| Compound | Symmetry | Case | Functional | Remark | Result | experimental value |
|---|---|---|---|---|---|---|
| cassiterite (SnO2) | - | - | GW (G0W0 from PBE) | - | calculated E_gap 2.77 eV | band gap = 3.5 eV (n-type electrode) |
| β-Mg3As2 | #164 | - | DFT-PBEsol | doubtful: the k-points may have missed a band edge, or a crossing of bands | CBM effective mass 0.32 mₑ | - |
| TlGeI3 | #160 | -0.8% uniaxial strain along [0001] | DFT (LDA) | - | calculated direct band gap 0.931 eV | - |
| ZnS | #194 | - | DFT-PBE | - | cell volume per atom 16.7 Å3/atom | ZnS (8-layer polytype, P63mc): volume = 19.71 Å³/atom (diffraction) |
| ZnCdGeO4 | #74 | - | MACE-MPA-0 (machine-learned potential) | without LO-TO splitting | highest optical phonon frequency at Γ 574 cm-1 | - |
| Al5NP4 | #44 | - | DFT-PBE | - | E_f -0.65 eV per atom | - |
| Ag3IBr2 | #164 | - | HSE06@PBE | - | calculated E_gap 1.75 eV | - |
| Hg2CdTe3 | #44 | -3% biaxial strain in the (010) plane | DFT-PBEsol | - | d_max from Te to its first coordination shell 2.803 Å; (010) out-of-plane strain 2.989 % | - |
| Cu2BaPI | #107 | - | PW91 | doubtful: the gap is so narrow that the bands may be inverted | CBM effective mass 0.31 mₑ | - |
| TlCuF4 | #166 | - | DFT-PBEsol | - | E_f -1.50 eV per atom | - |
| GaAlCu2Co2As2 | #6 | - | DFT-PBE | - | cell length a 5.768 Å; unit-cell parameter b 3.344 Å; lattice parameter c 5.857 Å; crystallographic density D_x 7.226 g/cm3; average nearest-neighbor distance ⟨d_NN⟩ 2.356 Å; conventional unit cell angle β 90.31 ° | - |
| Sn3NbS8 | - | freestanding sheet | DFT-PBEsol | - | E_vac − E_F 5.96 eV | - |
| Sn2Cu3Ag2Pd | #6 | -1.6% uniaxial strain along [100] | DFT-PBE | - | D(E) averaged from about 0.2 eV below to about 0.2 eV above E_F 0.321 states/eV per atom; σ_uniaxial (tensile > 0) -1.108 GPa | - |
| NaCl-type SrO | - | at 20 GPa | DFT-r2SCAN | without LO-TO splitting | highest optical phonon frequency at Γ 308 cm-1 | SrO (Fm-3m) at ambient pressure: highest zone-centre phonon = 224.2 cm⁻¹ (TO mode) |
| Sn2GeSi5 | #8 | - | HSEsol | doubtful: the gap is so narrow that the bands may be crossed or inverted | calculated direct band gap 0.193 eV | - |
| VWSi | #107 | - | DFT-PBE | - | crystallographic density D_x 10.40 g/cm3; average nearest-neighbor distance ⟨d_NN⟩ 2.636 Å; cell length a 3.198 Å; lattice parameter c 8.208 Å; ⟨d⟩ from the V site to its 10 NNs 2.659 Å | - |